Calculated properties

In₂SrP₂ in C2/m
functional: r²SCAN
mean atomic volume: 26.5 A^3/atom
experimental value: In2SrP2 (P63/mmc): volume 25.86 Å³/atom (90 K, diffraction)

MnScGe in I4/mmm, (001) surface, 6.7 Å thick film
functional: mBEEF
magnetic moment: 0.60 μ_B/atom

MoVNb₂ in F4̄3m, (110) surface, 4.5 Å thick film
functional: r²SCAN
average nearest-neighbor distance: 2.506 Å
film thickness (nucleus to nucleus): 2.377 Å
minimum interatomic distance: 2.409 Å

Ga₂NP in Cm, Cd_Ga (site 1 of 6), 1 in every 12 substituted
functional: r²SCAN
substitutional energy: 1.45 eV